monoclinic Ag2S3SeSnZn (space group Cm, monoclinic) was studied in r2SCAN, where its atomic volume equals 23.7 Å³ per atom.
orthorhombic CrCu5 (space group Cmmm, orthorhombic) was studied in PBEsol (remark: doubtful: it relaxed to a cell whose proportions differ from the given one's by over 8%), where its atomic volume equals 11.8 Å³ per atom.
Within r2SCAN, NbTa2W3 (space group P2/m) is found to have an atomic volume of 16.8 Å³ per atom.
tetragonal CdIn2LaZn (space group I4mm, tetragonal) was studied in vdW-DF3-opt1, where its atomic volume equals 23.6 Å³ per atom.
cubic Al4SrY (space group F-43m, cubic) (biaxially strained by -0.5% in the (110) plane) was studied in PET-OMAD-S (machine-learned potential), where its atomic volume equals 21.0 Å³ per atom.
rhombohedral AgBa2Br6Na (space group R3, rhombohedral) was studied in r2SCAN, where its atomic volume equals 34.8 Å³ per atom.
Within PBEsol, cubic IrMgTiTl (space group F-43m, cubic) is found to have an atomic volume of 16.7 Å³ per atom.
orthorhombic BaH4P4Sr3 (space group Imm2, orthorhombic) was studied in HSE06, where its atomic volume equals 23.3 Å³ per atom.
cubic Co3Ni (space group Pm-3m, cubic) (at 6 gigapascals) was studied in MEAM (force field), where its atomic volume equals 10.7 Å³ per atom.
monoclinic In6S2Se2Te5 (space group C2/m, monoclinic) was studied in rVV10, where its atomic volume equals 29.4 Å³ per atom.
CaCN2 (space group C2/m) was studied in LDA, where its atomic volume equals 13.7 Å³ per atom. Experimentally, CaCN2 (R-3m) has a volume of 14.54 Å³/atom (diffraction).
Within r2SCAN+D3(BJ), HfZr2Ag (space group P4/mmm) is found to have an atomic volume of 21.0 Å³ per atom.